GaO<sub>4</sub>V (Cmmm, no. 65) / PET-MAD-S 1.6 (machine-learned potential) / arithmetic mean of the Voigt and Reuss shear moduli 110.3 GPa / modulus of elasticity (Hill average) 280.6 GPa
Al<sub>2</sub>O<sub>3</sub> (R3m, no. 160) / GW (G0W0@PBE) / calculated VBM–CBM gap 6.4 eV [lab value: Al2O3 (phase not stated): band gap = 8.7 eV (approximate value)]
Cu<sub>3</sub>PtSn<sub>4</sub> (P2/m, no. 10), +2% biaxial strain in the (010) plane / PET-OMat-S (machine-learned potential) / volume 20 Å^3/atom
Cd<sub>3</sub>In (Pm-3m, no. 221), on the lattice of Ag3In / r2SCAN meta-GGA / bulk modulus B<sub>0</sub> 145 GPa
Fe<sub>4</sub>Lu<sub>3</sub>Sn<sub>4</sub> (Immm, no. 71) / DFT (PBE) / total magnetic moment per atom 0.8 μB/atom
CuGaS<sub>6</sub>Ti<sub>2</sub> (P4/mmm, no. 123) / DFT (PBE) / D<sub>calc</sub> 3.339 g/cm^3 / average nearest-neighbor distance ⟨d<sub>NN</sub>⟩ 2.535 angstrom / lattice constant a 4.726 angstrom / unit-cell parameter c 9.381 angstrom / S-site bond length averaged over the 2 nearest neighbours 2.363 angstrom
MgPbSSe (R3m) / DFT (PBE) / lattice constant a 4.035 angstrom / unit-cell parameter c 20.29 angstrom / D<sub>calc</sub> 5.963 g/cm^3 / average nearest-neighbor distance ⟨d<sub>NN</sub>⟩ 2.796 angstrom
Ba<sub>2</sub>LaLi<sub>3</sub>O<sub>7</sub> (Pmmm, no. 47) / PET-OMat-S (machine-learned potential) / lowest zone-center optical phonon frequency (negative if imaginary) -144.8 cm^-1
Rh2CoPtAl4 (Cmmm) / r2SCAN+rVV10 / density of states within about 0.2 eV of the Fermi energy 0.267 states/eV per atom / spin polarisation near the Fermi level 41.28 % / highest spin magnetic moment among all atomic sites 1.214 μ_B
CoFeNiPt (Pmmm, no. 47), -0.8% biaxial strain in the (010) plane / optB88-vdW / density of states within about 0.2 eV of the Fermi energy 0.739 states/eV per atom / mean Fermi velocity ⟨v<sub>F</sub>⟩ 3.652 10⁵ m/s / spin polarisation near the Fermi level -48.43 % / highest spin magnetic moment among all atomic sites 2.926 μ_B / strain energy per atom 1.381 meV per atom / mean biaxial stress (tension positive) -2.442 GPa
ordered Ta<sub>0.5</sub>Nb<sub>0.5</sub>TiO<sub>4</sub> (Pmmm, no. 47) / r2SCAN meta-GGA / formation energy per atom -3.1 eV/atom
In3PAs2 (P3m1), +2% uniaxial strain along [0001] / PET-OMat-S (machine-learned potential) (remark: without LO-TO splitting) / highest optical phonon frequency at Γ 282 cm^-1
ordered Hf<sub>0.75</sub>Zr<sub>0.25</sub>O<sub>2</sub> (Pmm2, no. 25), +1% uniaxial strain along [001] / DFT-LDA / d<sub>max</sub> from Zr to its first coordination shell 2.351 angstrom / avg. transverse strain ε<sub>T</sub> -0.113 %
Cl<sub>3</sub>Hf (P-31m, no. 162) / DFT-LDA / electronic density of states at the Fermi level N(E<sub>F</sub>) 0.727 states/eV per atom
CrB-type BV, +0.75% biaxial strain in the (001) plane / PET-OMat-S (machine-learned potential) / strain energy per atom 2.020 meV per atom / mean biaxial stress (tension positive) 4.659 GPa
ClIn<sub>2</sub>Sb (Pmn2<sub>1</sub>, no. 31), +1% uniaxial strain along [010] / HSE06@PBE / calculated lowest direct bandgap 0.853 eV
orthorhombic GeS (Pnma, no. 62), -0.5% biaxial strain in the (100) plane / DFT-LDA / effective mass of electrons 0.24 m_0
W3MoSe8 (Pmm2), +4.5% biaxial strain in the (010) plane, other dimensions held / GFN1-xTB (tight binding) / direction-averaged hole mass m<sub>h</sub> (harmonic mean) 0.638 m_0 / strain energy per atom 43.04 meV per atom / mean biaxial stress (tension positive) 7.373 GPa
NaSeSnTe (R3m, no. 160), at 8 GPa / DFT (PBEsol) / lattice constant a 3.962 angstrom / unit-cell parameter c 20.61 angstrom / D<sub>calc</sub> 6.191 g/cm^3 / average nearest-neighbor distance ⟨d<sub>NN</sub>⟩ 2.812 angstrom / Sn-site bond length averaged over the 6 nearest neighbours 2.849 angstrom
orthorhombic perovskite NbO<sub>3</sub>Rb / DFT (PBEsol) / lattice constant a 3.982 angstrom / b 5.794 angstrom / unit-cell parameter c 5.823 angstrom / D<sub>calc</sub> 5.596 g/cm^3 / average nearest-neighbor distance ⟨d<sub>NN</sub>⟩ 2.079 angstrom [lab value: a = 3.991, b = 5.822, c = 5.864 Å (300 K, diffraction, on the paper's own axes)]
Hf2ZrN2 (R-3m), -2.4% biaxial strain in the (10-10) plane / DFT (PBE) / strain component in the direction normal to (10-10) 1.544 %
Co (Fm-3m) / r2SCAN meta-GGA / elastic constant C<sub>12</sub> 170.5 GPa / elastic constant C<sub>44</sub> 165.1 GPa / highest spin magnetic moment among all atomic sites 1.971 μ_B / ν (Hill average) 0.280 / polycrystalline longitudinal elastic wave velocity v<sub>l</sub> 6.232 km/s / transverse elastic wave velocity in the polycrystal 3.443 km/s [lab value: C12 = 160 GPa (298 K), C44 = 92 GPa (298 K), Poisson's ratio = 0.337 (β (fcc), 298 K); Co (P63/mmc): transverse speed of sound = 3000 m/s; Co (cubic close-packed (fcc), nanocrystalline, Fm-3m): ordered moment = 1.8 μB (film, 21.6 nm, for Co, 300 K, SQUID magnetometry); Co (hcp, P63/mmc): longitudinal speed of sound = 5730 m/s (293 K)]
AgNa<sub>2</sub>Sn (P6<sub>3</sub>/mmc, no. 194) / PBE+D3(BJ) / calculated VBM–CBM gap 0.0 eV
ordered PbZr<sub>0.5</sub>Ti<sub>0.5</sub>O<sub>3</sub> (I4mm, no. 107) / MACE-MPA-0 (machine-learned potential) / volume 15 Å^3/atom
FNb<sub>4</sub>O<sub>5</sub>Rb (P4/mmm, no. 123) / SevenNet-l3i5 (machine-learned potential) / elastic constant C<sub>44</sub> 47.64 GPa / ν (Hill average) 0.278 / polycrystalline longitudinal elastic wave velocity v<sub>l</sub> 6.297 km/s / transverse elastic wave velocity in the polycrystal 3.492 km/s / Debye temperature from elastic constants 481.4 K
TlBr, sheet / HSE06 hybrid DFT / electron affinity 2.2 eV
CGeSiSn (P3m1, no. 156), -3% biaxial strain in the (0001) plane / DFT (PBEsol) / volume 17 Å^3/atom
ordered In<sub>0.75</sub>Ga<sub>0.125</sub>Al<sub>0.125</sub>P (Pm, no. 6) / PBE+D3(BJ) / direction-averaged hole mass m<sub>h</sub> (harmonic mean) 0.207 m_0
MnFePtCo5 (Pmmm), -3.6% uniaxial strain along [001] / SevenNet-0 (machine-learned potential) / volume 11 Å^3/atom
B2NP (Amm2), at 1 GPa / r2SCAN+D4 (remark: doubtful) / direction-averaged hole mass m<sub>h</sub> (harmonic mean) 0.449 m_0
Ta3NbSe16I2 (F222), +1% uniaxial strain along [001] / DFT (PBEsol) / volume 26 Å^3/atom
SSeW, two-dimensional structure, +1.6% biaxial strain in its plane / PBEsol+SOC / direction-averaged hole mass m<sub>h</sub> (harmonic mean) 0.349 m_0 / strain energy per atom 7.416 meV per atom / avg. in-plane σ<sub>2D</sub> (tension > 0) 2.497 N/m